{"formula": "NiCu6", "sg": "Fmmm", "xc": "DFT-PBEsol", "average volume per atom [Å³/atom]": 11.2}
{"formula": "CaLa3Pt2Si2", "sg": "P-1", "xc": "DFT-PBEsol", "average volume per atom [Å³/atom]": 24.6}
{"formula": "tetragonal CeCoSi", "sg": "P4/nmm, no. 129", "xc": "DFT-PBEsol", "average volume per atom [Å³/atom]": 17.4}
{"formula": "monoclinic C10H6B2F4N4", "sg": "C2/m, no. 12", "case": "external pressure of 4 GPa", "xc": "rVV10", "average volume per atom [Å³/atom]": 8.9, "experiment": "C10H6B2F4N4 (C2/m) at ambient pressure: volume 10.73 Å³/atom (150 K, diffraction)"}